{"formula": "ZrPdNiSi2", "sg": "I-4m2", "xc": "WC", "remark": "doubtful: it includes the strain energy of another functional's geometry", "E_f [eV atom⁻¹]": -0.83}
{"formula": "In3AlAs2Sb2", "sg": "P3m1", "xc": "GAM", "E_f [eV atom⁻¹]": 0.07}
{"formula": "Zn5Ag3Al4", "sg": "Cm", "xc": "DFT-HSE06", "E_f [eV atom⁻¹]": 0.00}
{"formula": "Nb₂Ca₄O₉", "sg": "#176", "xc": "DFT (LDA)", "remark": "doubtful: it includes the strain energy of another functional's geometry", "E_f [eV atom⁻¹]": -3.34}
{"formula": "Sc2CuAl3", "sg": "Cm", "xc": "DFT-r2SCAN", "E_f [eV atom⁻¹]": -0.48}
{"formula": "Cd4S3Se", "sg": "Pmm2", "xc": "DFT-r2SCAN", "E_f [eV atom⁻¹]": -0.81}
{"formula": "Zr₃C₂N", "sg": "#164", "xc": "DFT (LDA)", "remark": "doubtful: it includes the strain energy of another functional's geometry", "E_f [eV atom⁻¹]": -1.40}
{"formula": "AlScCu₂Se₄", "sg": "#121", "xc": "DFT-r2SCAN", "E_f [eV atom⁻¹]": -0.95}
{"formula": "AlZn₃Ca", "sg": "#107", "xc": "DFT-HSE06", "E_f [eV atom⁻¹]": -0.20}
{"formula": "GaV₆Sb", "sg": "#200", "xc": "SOGGA11", "E_f [eV atom⁻¹]": -0.22}
{"formula": "InZnLaSc", "sg": "#216", "xc": "AM05", "E_f [eV atom⁻¹]": -0.35}
{"formula": "Zn2SnS4", "sg": "I-4", "xc": "DFT-HSE06", "E_f [eV atom⁻¹]": -0.71}
{"formula": "ordered Mg₀.₂Zn₀.₈O", "sg": "#87", "xc": "SevenNet-l3i5 (machine-learned potential)", "E_f [eV atom⁻¹]": -1.58}
{"formula": "Rb₂HOCl", "sg": "#11", "xc": "r2SCAN+D3(BJ)-ATM", "E_f [eV atom⁻¹]": -1.78}
{"formula": "Ga₂AlAg₃Se₆", "sg": "#5", "xc": "DFT-PBEsol", "E_f [eV atom⁻¹]": -0.43}
{"formula": "CaPdGa2Ge", "sg": "I4mm", "xc": "DFT-HSE06", "remark": "doubtful: it includes the strain energy of another functional's geometry", "E_f [eV atom⁻¹]": -0.68}
{"formula": "IrTaGe", "sg": "#216", "xc": "RPA@r2SCAN", "E_f [eV atom⁻¹]": -0.63}
{"formula": "ordered Hg₀.₅Cd₀.₅S₀.₅Se₀.₅", "sg": "#186", "xc": "WC", "remark": "doubtful: it includes the strain energy of another functional's geometry", "E_f [eV atom⁻¹]": -0.36}
{"formula": "Rb₆H₄IBr", "sg": "#12", "xc": "PET-OMat-S (machine-learned potential)", "E_f [eV atom⁻¹]": -0.66}
{"formula": "Pt₃Mo", "sg": "#139", "xc": "DFT-r2SCAN", "E_f [eV atom⁻¹]": -0.29}
{"formula": "B2 GaRh", "sg": "#221", "xc": "PET-OMat-S (machine-learned potential)", "E_f [eV atom⁻¹]": -0.66, "observed": "formation enthalpy -146 kJ/mol, or -0.759 eV per atom (give or take 0.024, by direct synthesis calorimetry)"}
{"formula": "Ag₂SrGeSi", "sg": "#107", "xc": "r2SCAN+D3(BJ)", "remark": "doubtful: it includes the strain energy of another functional's geometry", "E_f [eV atom⁻¹]": -0.34}
{"formula": "Co₄Cr", "sg": "#87", "xc": "mBEEF", "remark": "doubtful: it includes the strain energy of another functional's geometry", "E_f [eV atom⁻¹]": 0.04}
{"formula": "Nb₄B₂SnTe", "sg": "#187", "xc": "MACE-MPA-0 (machine-learned potential)", "E_f [eV atom⁻¹]": -0.47}